Within PBE0, gray antimony (Sb) is found to have a lattice constant a of 4.308 Å and a lattice constant c of 11.713 Å. Experimentally, Sb (R-3m) has a = 4.3, c = 11.252 Å (A7, alpha-arsenic type).
Within RPBE, L12 Zr$_3$Al is found to have a lattice constant a of 4.413 Å. As measured, Zr3Al (Pm-3m) has a = 4.372 Å (Cu3Au type).
Within r2SCAN+D4, Sr4V2O4(Se2O5)(SeO3)4 (Fdd2) is found to have a lattice constant a of 12.126 Å, a lattice constant b of 25.050 Å and a lattice constant c of 12.761 Å. In experiments on Sr4V2O4(Se2O5)(SeO3)4 (Fdd2), a = 12.158, b = 25.161 Å (single crystal, 296 K, single-crystal X-ray diffraction, on the paper's own axes).
Within rev-vdW-DF2, Heusler Rh$_2$CuSn is found to have a lattice constant a of 6.178 Å. Experimentally, it has a = 6.146 Å (Heusler).
Within optB86b-vdW, rhodochrosite (manganous carbonate) is found to have a lattice constant a of 4.776 Å and a lattice constant c of 15.460 Å. Measurements on it find a = 4.777, c = 15.664 Å (calcite type (rhodochrosite), 299 K, X-ray diffraction).
iron(III) oxychloride (Pmmn) was studied in vdW-DF-cx, where its lattice constant a equals 3.334 Å, its lattice constant b equals 3.659 Å and its lattice constant c equals 7.940 Å. Experiment gives FeOCl (Pmmn) a = 3.79 Å (on the paper's own axes).
Within rVV10, Pb$_4$V$_2$O$_4$(Se$_2$O$_5$)(SeO$_3$)$_4$ (Fdd2) is found to have a lattice constant a of 12.400 Å, a lattice constant b of 24.989 Å and a lattice constant c of 13.058 Å. Experiment gives it a = 12.215, b = 25.029, c = 13.015 Å (296 K, diffraction, on the paper's own axes).
Within RPBE, Cr2GaC (P63/mmc) is found to have a lattice constant a of 2.902 Å and a lattice constant c of 12.653 Å. Measurements on it find a = 2.884, c = 12.605 Å (powder XRD).
tetragonal scheelite bismuth vanadium tetraoxide (I4$_1$/a) was studied in vdW-DF2, where its lattice constant a equals 5.253 Å and its lattice constant c equals 12.005 Å. Measurements on it find a = 5.147, c = 11.722 Å (tetragonal scheelite type).
Within r2SCANh, hcp elemental magnesium (P6$_3$/mmc) is found to have a lattice constant a of 3.200 Å and a lattice constant c of 5.087 Å. In the lab, Mg (P63/mmc) shows a = 3.21, c = 5.21 Å (cph).
Within revPBE+D3, CsGdZnTe$_3$ (Cmcm) is found to have a lattice constant a of 4.349 Å, a lattice constant b of 16.690 Å and a lattice constant c of 11.573 Å. Experiment gives it a = 4.416, b = 16.715, c = 11.699 Å (153 K, X-ray diffraction, on the paper's own axes).
LiSrBO$_3$ (P2$_1$/c) was studied in SCAN, where its lattice constant a equals 6.461 Å, its lattice constant b equals 6.674 Å, its lattice constant c equals 7.672 Å and its cell angle β equals 122.79 degrees. In the lab, it shows a = 6.476, b = 6.684 Å (diffraction, on the paper's own axes).